Simulation summary

compound; space group; system; theory; remark; result; observed
Hf2Zr3S10; C2/m, #12; two-dimensional (2D) nanosheet, 1-layer-thick film; PBE+D3(BJ); doubtful: differences from other cells or methods may come from unequal k-meshes, smearings or other settings; hole eff. mass (directional harmonic avg.) 0.256 m_0; -
GaAlNAs; P3m1; (11-20) surface, 3.6 Å film; LDA; -; ionisation energy 5.44 eV; -
TiCoNiSi2; I-4m2, #119; (100)-oriented surface, slab thickness = 5.4 Å; PBEsol; -; density of states N(E) averaged over approximately E_F ± 0.2 eV 1.163 states/eV per atom; -
CoCu2; I4/mmm, #139; (110)-oriented surface, slab thickness = 8.7 Å; RPBE; -; electron work function 4.36 eV; -
PdNiGaAs; Pmn21, #31; -; r2SCAN+rVV10; -; density of states N(E) averaged over approximately E_F ± 0.2 eV 0.298 states/eV per atom; -
W5Mo2; Fmmm; (100) surface, 4.8 Å film; PBE; -; surface energy per unit area 3.74 J/m²; -
Li2Co3NbO8; R-3m, #166; neutral v_Co defect, 28-atom supercell; PBEsol; -; "mean outward NN displacement Δr around the defect 0.156 Å; max. displacement of host atoms 0.309 Å"; -
Ge8S4TeSe3; Cm, #8; -; LDA; -; hole eff. mass (directional harmonic avg.) 0.871 m_0; -
CsCl-type LiAg; Pm-3m; (110) surface, 11.1 Å film; PW91; doubtful: it includes the strain energy of another functional's geometry; surface energy per unit area 0.64 J/m²; -
ScGaO3; R-3; -; PBE; doubtful: it includes the strain energy of another functional's geometry; ΔE_f -2.60 eV atom⁻¹; -
hexagonal close-packed elemental sodium; -; (0001)-oriented surface, slab thickness = 9.3 Å; RPBE; -; electron work function 2.85 eV; Na (Im-3m): work function = 2.75 eV
In2TeSe; R3m, #160; two-dimensional (2D) nanosheet, 3-layer; PBE+D3(BJ); -; calculated direct gap E_g,dir 0.637 eV; -
Ru4Co2CuNiAl4; C2/m; -; LAK; doubtful: it includes the strain energy of another functional's geometry; ΔE_f -0.34 eV atom⁻¹; -
CrB-type zirconium monosilicide; -; neutral v_Si defect, 24-atom supercell; revPBE; -; density of states N(E) averaged over approximately E_F ± 0.4 eV 0.478 states/eV per atom; -
gamma-phosphorus(V) nitride; -; -; GLLB-SC; -; average electron effective mass 1.01 m_0; -
TiFeSb; -; slab model of the (110) surface, thickness: approx. 8 Å; PBEsol; -; electron work function 4.16 eV; -